Calculated properties

Formula, Space group, Case, Theory, Remark, Maximum zone-center phonon frequency (no LO-TO splitting) [cm⁻¹], experiment
O3-lithium cobaltate, -, +1.5% uniaxial strain along [0001], PBEsol, without LO-TO splitting, 582, "unstrained LiCoO2 (rhombohedral layered, R-3m): highest zone-centre phonon = 595 cm⁻¹ (Raman spectroscopy)"
BaAlGa, #187, -, PET-MAD-S 1.6 (machine-learned potential), without LO-TO splitting, 263, -
WMo, Cmme, -0.8% biaxial strain in the (001) plane, EAM (force field), without LO-TO splitting, 271, -
Mg₃NH₃, #221, -, PET-OMat-S (machine-learned potential), without LO-TO splitting, 1002, -
Ti3In, Pm-3m, -, PET-OMat-S (machine-learned potential), without LO-TO splitting, 236, -
TaW2Si6, C222, -, PET-OMat-S (machine-learned potential), without LO-TO splitting, 421, -
VNbN₂, #150, -, MACE-MPA-0 (machine-learned potential), without LO-TO splitting, 656, -
AgCuPdSb, #216, -, PBEsol, without LO-TO splitting, 148, -